CuNpTe2 (P2_1/c) | PBEsol | volume: 23.6 Å3/atom
CuPd2Pt3 (P-3m1), pressure: 3 GPa | PBEsol | volume: 14.1 Å3/atom
chalcopyrite TlAgTe2 | TM | volume: 34.3 Å3/atom; vs lab value: TlAgTe2 (I-4m2): volume 29.23 Å³/atom (diffraction)
ZrIrGa5 (P4/mmm), -1% biaxial strain in the (001) plane | r2SCAN | volume: 16.8 Å3/atom
ordered TiIn0.8Ga0.2 (P4/mmm), -3% uniaxial deformation along [110] | PBEsol | volume: 17.6 Å3/atom
Mo5Ti3 (Imm2) | EAM (force field) | volume: 16.2 Å3/atom
Ta2Zr2C3 (C2/m), pressure: 3 GPa | PBEsol | volume: 13.2 Å3/atom
W3TaS4Se4 (Imm2) | rVV10 | volume: 20.4 Å3/atom
α-cristobalite SiO2 (P4_12_12) | WC | volume: 14.9 Å3/atom; vs lab value: volume 14.11 Å³/atom (10 K, diffraction)
FeCo2Ni (I-4m2), -0.8% biaxial strain in the (001) plane | LDA | volume: 10.1 Å3/atom
Rh3Cr (Pm-3m) | mBEEF (remark: doubtful) | volume: 13.3 Å3/atom
Ru4VSc3 (R-3m), +1.5% (0001) biaxial strain | r2SCAN | volume: 15.8 Å3/atom
Al3Fe2 (P-3m1) | LDA (remark: not the ground state; doubtful) | volume: 13.4 Å3/atom
ZnSnPb2S4 (Pm), pressure: 2 GPa | HSE06 | volume: 26.3 Å3/atom
VMgO2 (C2/m) | r2SCAN | volume: 9.6 Å3/atom
PbCaK2I6 (Fm-3m) | HSE06 | volume: 49.0 Å3/atom
Mg4K2Cs2Sb3As (I4mm) | r2SCAN | volume: 33.6 Å3/atom
Ge6SSeTe4 (P-3m1) | MACE-MPA-0 (machine-learned potential) | volume: 25.1 Å3/atom
hexagonal LiO (P63/mmc), -3% biaxial strain in the (10-10) plane | ωB97X | volume: 7.8 Å3/atom; vs lab value: unstrained LiO (P63/mmc): volume 8.47 Å³/atom (diffraction)
Ni9Fe2Si (P4/mmm) | r2SCAN | volume: 10.7 Å3/atom
ZnNiZrSi2 (I-4m2) | PBEsol | volume: 14.1 Å3/atom
Cs2KAsF6 (Fm-3m) | PBEsol | volume: 19.5 Å3/atom
MoIrCu4 (F-43m) | r2SCAN | volume: 12.3 Å3/atom
Mn3Sn (P63/mmc) | r2SCAN (remark: doubtful) | volume: 16.5 Å3/atom
SnSi2O6 (C222), +2.4% biaxial strain in the (001) plane | r2SCAN | volume: 16.4 Å3/atom
NiCo4 (Immm), -0.8% (100) biaxial strain | BEEF-vdW | volume: 10.9 Å3/atom
LaCuSe (P4/nmm) | PET-MAD-S 1.6 (machine-learned potential) | volume: 25.4 Å3/atom
C5H5NO3S (P2_1/c), pressure: 6 GPa | MACE-MPA-0+D3(BJ) (machine-learned potential) | volume: 8.4 Å3/atom; vs lab value: C5H5NO3S (P21/c) at ambient pressure: volume 10.26 Å³/atom (298 K, diffraction)
Sn5GePb4 (Cm) | MACE-MPA-0 (machine-learned potential) | volume: 37.0 Å3/atom
Al3FeSc4 (P4/mmm), +0.8% (001) biaxial strain | r2SCAN | volume: 18.3 Å3/atom
C6H4ClNO2 (P1), pressure: 6 GPa | LDA | volume: 8.3 Å3/atom; vs lab value: C6H4ClNO2 (P1) at ambient pressure: volume 11.08 Å³/atom (90 K, diffraction)
Ga2Co4MnV (R-3m), +3% (0001) biaxial strain | r2SCAN | volume: 12.2 Å3/atom